DFT-PBEsol gives BaPtP [P213] (+1.5% uniaxial strain along [111]) a mean atomic volume of 23.3 Å3/atom.
DFT-r2SCAN gives ordered Sn0.875Si0.125 [P3m1] (+1.5% isotropic strain within the (10-10) plane) a calculated bandgap energy of 0.00 eV.
revPBE gives NiCuAl2 [P4/mmm] a K_0 of 135 GPa.
DFT-r2SCAN gives Ge5C3 [P3m1] (at 8 gigapascals) a dilatation ΔV/V of -6.950 %.
PBE+D3(BJ) gives WMoS3Se [P3m1] (-1.5% uniaxial strain along [0001]) a strain energy per atom of 1.064 meV per atom and a uniaxial stress (+ tensile, − compressive) of -1.141 GPa.
DFT-r2SCAN gives ordered ZrSe0.5Te1.5 [P-3m1] (remark: doubtful: it includes the strain energy of another functional's geometry) a ΔE_f of -1.04 eV per atom.
DFT (LDA) predicts that ReO3-type WO3 (under uniaxial strain of +1.6% in the [001] direction) (remark: doubtful) has a lowest zone-center optical phonon frequency (negative if imaginary) of -320.5 cm⁻¹.
SCAN predicts that Ti3O5 [C2/m] (remark: doubtful) has an electronic density of states near the Fermi level (within about 0.4 eV) of 0.387 states/eV per atom.
PET-MAD-S 1.6 (machine-learned potential) gives ordered AgTa0.5Nb0.5O3 [R3] (+3% isotropic strain within the (0001) plane) a strain energy per atom of 16.11 meV per atom and a mean in-plane stress σ_∥ (positive = tensile) of 6.599 GPa.
DFT-PBE predicts that FePtPd2 [Fm-3m] (at 2 gigapascals) has an electronic density of states near the Fermi level (within about 0.2 eV) of 0.758 states/eV per atom, an average Fermi velocity of 3.057 10⁵ m/s, a near-E_F spin polarization of -25.02 % and a largest on-site spin moment of 3.345 Bohr magnetons.
PET-OMat-S (machine-learned potential) predicts that TaNb2TiCo8 [P3m1] (+0.5% uniaxial strain along [0001]) has a mean atomic volume of 12.6 Å3/atom.
DFT (LDA) gives CoCu [Pm-3m] a magnetic moment of 0.72 Bohr magnetons per atom.
AM05 predicts that Sr2CaTi3O9 [P4/mmm] (at 1.5 gigapascals) has a calculated minimum vertical band gap of 2.247 eV.
DFT-PBEsol gives Li2VNbO6 [R-3] a ΔE_f of -2.39 eV per atom.
SevenNet-0+D3(BJ) (machine-learned potential) predicts that CdHfO3 [R3c] has a K_0 of 170 GPa.
DFT-PBE gives Be2ScN2Cl [P-6m2] an a of 3.002 Å, a lattice constant c of 8.191 Å, a theoretical density of 3.284 g/cm3 and an average nearest-neighbour interatomic distance of 1.947 Å.
DFT-PBE predicts that PtPd2NiGe2 [P-4m2] has a mean atomic volume of 15.0 Å3/atom.
DFT-r2SCAN predicts that Ti4CN3 [Pmmm] has a mean atomic volume of 9.6 Å3/atom.
MACE-MPA-0 (machine-learned potential) gives Ag2La2Si3O10 [I4/mmm] a mean atomic volume of 11.4 Å3/atom.
revPBE predicts that bct Sn [I4/mmm] has a K_0 of 44 GPa. Experimentally, it has a bulk modulus of 56.65 GPa (body-centered tetragonal, high-pressure phase, extrapolated to zero pressure, diamond anvil XRD).
DFT-PBEsol predicts that LaNi3 [R-3m] (-0.5% isotropic strain within the (0001) plane) has a strain energy per atom of 0.515 meV per atom and a mean in-plane stress σ_∥ (positive = tensile) of -1.186 GPa.
PET-OMat-S (machine-learned potential) predicts that CoCu3 [P63/mmc] (remark: without LO-TO splitting) has an ω_max(Γ) of 264 cm⁻¹.
DFT-PBEsol predicts that MnSnTa2O8 [C2/m] (FM state) has a mean atomic volume of 14.4 Å3/atom.
vdW-DF-cx predicts that ordered Hf0.5Ti0.5SiC2 [P3m1] (+3% (0001) biaxial strain, out-of-plane dimension fixed) has a calculated minimum vertical band gap of 1.097 eV.
DFT-PBEsol predicts that Pb2SnTi3O9 [P-3m1] has a m_h* (harmonic average over directions) of 0.404 m0, a G_H of 96.20 GPa, a Young's modulus (Voigt–Reuss–Hill average) of 247.0 GPa, a single-crystal elastic constant C11 of 320.3 GPa and a single-crystal elastic constant C12 of 126.3 GPa.
DFT-HSE06 gives ZrTiO4 [P2/c] a calculated bandgap energy of 4.36 eV. Measurements on ZrTiO4 (alloy, Pbcn) find a band gap of 3.65 eV (diffuse reflectance at room temperature).
optB86b-vdW predicts that hcp Ag has an electronic density of states near the Fermi level (within about 0.2 eV) of 0.286 states/eV per atom and an average Fermi velocity of 13.26 10⁵ m/s.
DFT-PBEsol predicts that Ge3C [P3m1] (using the Si3C cell parameters) has an average nearest-neighbour interatomic distance of 2.034 Å and a Ge-site bond distance averaged over the first neighbor shell of 2.133 Å.
LAK predicts that NbWC2 [Pmm2] has an electronic density of states near the Fermi level (within about 0.2 eV) of 0.620 states/eV per atom and an average Fermi velocity of 3.578 10⁵ m/s.
DFT (LDA) gives ordered GeTe0.5Se0.5 [R3m] a calculated bandgap energy of 0.41 eV.
PBE+D3(BJ) gives WSSe [P-3m1] a theoretical density of 8.655 g/cm3, an average nearest-neighbour interatomic distance of 2.453 Å, an a of 3.223 Å, a lattice constant c of 12.58 Å and a mean distance d_avg of the 6 nearest atoms from the W site of 2.473 Å.
PET-OMAD-S (machine-learned potential) predicts that B2 IrAl has a mean atomic volume of 13.4 Å3/atom.